Calculated properties

formula	symmetry	case	experiment	functional	remark	volume [Å³/atom]
SnO2	P6222	at 6 GPa	SnO2 (P42/mnm) at ambient pressure: volume 11.92 Å³/atom (diffraction)	DFT (PBEsol)	doubtful: it relaxed to a cell whose proportions differ from the given one's by over 8%	18
CaCd2Zn3O6	P3m1	-	-	DFT (PBE)	-	15
CoFe	P-3m1	ε_biax = -0.5% in the (10-10) plane	unstrained CoFe (Pm-3m): volume 11.66 Å³/atom (diffraction)	DFT (PBEsol)	doubtful	10
AlGaO3	R3c	uniaxial strain ε = +0.5% along [0001]	-	MACE-MPA-0+D3(BJ) (machine-learned potential)	-	9
NaCl-type CsI	-	ε_biax = +2% in the (111) plane	unstrained CsI (Pm-3m): volume 47.62 Å³/atom (diffraction)	DFT (PBEsol)	-	56
MoOSe	P4/nmm	-	-	DFT (PBEsol)	-	15
FeCoPt2	P4/mmm	-	-	MACE-MPA-0 (machine-learned potential)	-	14
Li3Ag3Sn2	Pmm2	ε_biax = +1% in the (001) plane	-	r2SCAN meta-GGA	-	18
Ba2Ag2PBi	P-6m2	ε_biax = -0.75% in the (11-20) plane	-	DFT (PBEsol)	-	28
Ir2Co3Ni	C2/m	+1.2% uniaxial strain along [001]	-	DFT (PBEsol)	-	12
PdNiSi2	P2_1/m	ε_biax = +1% in the (001) plane	-	MACE-MPA-0 (machine-learned potential)	-	14
MgLaTl	P-62m	uniaxial strain ε = +1.6% along [11-20]	unstrained MgLaTl (P-62m): volume 28.07 Å³/atom (diffraction)	PET-OMAD-S (machine-learned potential)	-	28